Computed values

Pd2Rb6O5 (space group Cm); HSE; calculated minimum direct band gap: 1.65 eV; calculated E_gap with SO coupling: 1.58 eV
C15 Os2La (space group Fd-3m); r²SCAN (remark: elastically unstable); elastic constant C11: 179 GPa; elastic constant C12: 200 GPa; elastic constant C44: 7.9 GPa
ErAu (space group Cmcm); r²SCAN (remark: metallic, and in good metals electrons carry most of the heat); K/μ: 5.67; P-wave velocity V_P: 2.99 km s⁻¹; sound velocity v_T (shear mode): 1.13 km s⁻¹; Debye sound velocity v_D: 1.28 km s⁻¹; T_Debye: 135 K; κ_ph,min: 0.36 W m-1 K-1
SnPd4La2Si3 (space group P-4m2); r²SCAN; principal component of the electric field gradient at the lanthanum site: 5.58 ×10²¹ V/m²; electric field gradient asymmetry η at the lanthanum nucleus: 0.20; absolute value of the nuclear quadrupole coupling constant of lanthanum: 27.8 MHz; highest pure quadrupole resonance frequency of lanthanum: 5.93 MHz; principal component of the electric field gradient at the tin site: -18.1 ×10²¹ V/m²; electric field gradient asymmetry η at the tin nucleus: 0.00
Rb2NaLiSe2 (space group Ibam); r2SCAN+rVV10; absolute value of the nuclear quadrupole coupling constant of sodium: 1.59 MHz; highest pure quadrupole resonance frequency of sodium: 0.866 MHz; principal component of the electric field gradient at the lithium site: -0.04 ×10²¹ V/m²; electric field gradient asymmetry η at the lithium nucleus: 0.86; absolute value of the nuclear quadrupole coupling constant of lithium: 0.038 MHz; highest pure quadrupole resonance frequency of lithium: 0.021 MHz
Mg14ZrZn (space group P-6m2); r²SCAN; interstitial electron count per f.u.: 0.25
C4H8Cl3GaO (space group P2_1/m); r2SCAN+rVV10; principal component of the electric field gradient at the gallium site: 6.37 ×10²¹ V/m²; electric field gradient asymmetry η at the gallium nucleus: 0.17; absolute value of the nuclear quadrupole coupling constant of gallium: 26.3 MHz; highest pure quadrupole resonance frequency of gallium: 13.2 MHz; principal component of the electric field gradient at the oxygen site: -18.7 ×10²¹ V/m²; electric field gradient asymmetry η at the oxygen nucleus: 0.50
Ba2Pd6PtGe (space group C2/m); r²SCAN; calculated E_g: 0.0 eV
PdRh2CoSc4 (space group R-3m); r²SCAN; nearest-neighbour bond length d(Sc–Co): 2.74 angstrom; nearest-neighbour bond length d(Sc–Rh): 2.74 angstrom; nearest-neighbour bond length d(Sc–Pd): 2.81 angstrom
CaPd2InGa (space group P4/nmm); r²SCAN; CIELAB lightness L*: 87; colour parameter a*: -3; CIELAB yellow-blue coordinate b*: 14; chroma in the CIE L*a*b* colour space: 14
Fe2MgAsO4 (space group C2/c); r2SCAN+U; absolute value of the nuclear quadrupole coupling constant of arsenic: 245 MHz; highest pure quadrupole resonance frequency of arsenic: 123 MHz
C10H8Cl2MnN2 (space group Pban); r2SCAN+rVV10; K/μ: 3.02; P-wave velocity V_P: 4.53 km s⁻¹; sound velocity v_T (shear mode): 2.17 km s⁻¹; Debye sound velocity v_D: 2.44 km s⁻¹; T_Debye: 328 K; κ_ph,min: 1.0 W m-1 K-1
Rh2Se3 (space group P-31c); r²SCAN; nearest-neighbour bond length d(Rh–Se): 2.47 angstrom
Tl2NaRbBr4 (space group P2/m); r2SCAN+rVV10; nearest-neighbour bond length d(Na–Br): 3.09 angstrom; nearest-neighbour bond length d(Tl–Br): 3.24 angstrom; nearest-neighbour bond length d(Rb–Br): 3.29 angstrom
Ir4AgB3 (space group Pmmm); r²SCAN; DOS(E_F): 0.33 per eV per atom
AgMgSb (space group Pnma); r²SCAN; heat of formation: -0.2 eV atom⁻¹
KScSiS4 (space group P21); r²SCAN; E_above_hull: 21 meV per atom; atomization energy per atom: 4.57 eV atom⁻¹; crystal density: 2.45 g/cm³
SnLa2P (space group Cmcm); r2SCAN+rVV10; heat of formation: -1.4 eV atom⁻¹
Mg3Ni2Pd (space group P4/mmm); r²SCAN; DOS(E_F): 0.31 per eV per atom
C16H12 (space group P21/c); r2SCAN+rVV10; calculated minimum direct band gap: 2.88 eV
Cu2TlKF6 (space group I422); r2SCAN+U; E_above_hull: 2 meV per atom; crystal density: 5.81 g/cm³; formation enthalpy with spin-orbit coupling: -2.155 eV atom⁻¹
IrRhRuTi (space group Pmmm), recoil-free γ-ray resonance absorption by ruthenium-99; r²SCAN; Ru isomer shift δ (vs. Ru metal): -0.05 mm/s; Ru quadrupole coupling constant: 0.05 mm/s; principal component of the electric field gradient at the ruthenium site: 0.65 ×10²¹ V/m²; electric field gradient asymmetry η at the ruthenium nucleus: 0.82
InLiCs2F6 (space group Fm-3m); r²SCAN; r2SCAN E_g w/o SOC: 6.40 eV
C11H7ClO3 (space group P-1); r2SCAN+rVV10; volume per atom: 10 A^3/atom; vs measured: volume 10.87 Å³/atom (290 K, diffraction)